When RbSrCO3F (P-6m2, No. 187) is calculated with r2SCAN, the volume is 17 Å³ per atom. Measurements on it find a volume of 16.65 Å³/atom (293 K, diffraction). We ran SevenNet-l3i5 (machine-learned potential) on WNi3 (Pm-3n, No. 223) and found that its volume is 12 Å³ per atom. When CsRbLiRhBr6 (P3m1, No. 156) is calculated with WC, the volume is 30 Å³ per atom. We ran r²SCAN+rVV10 on Sn5SiP6 (Cm, No. 8) and found that its volume is 26 Å³ per atom. We ran GFN1-xTB (tight binding) on Sn2GeSi (C2/m) and found that its volume is 27 Å³ per atom. We ran r²SCAN+rVV10 on Sr2BrClI2 (Cm) and found that its volume is 40 Å³ per atom. When ScCuO2 (P-421m, No. 113) is calculated with optB88-vdW, the volume is 11 Å³ per atom. As measured, ScCuO2 (P63/mmc) has a volume of 12.79 Å³/atom (300 K, diffraction). When Ra2LaFeO6 (Fm-3m, No. 225) is calculated with PBEsol (remark: not the ground state), the volume is 15 Å³ per atom.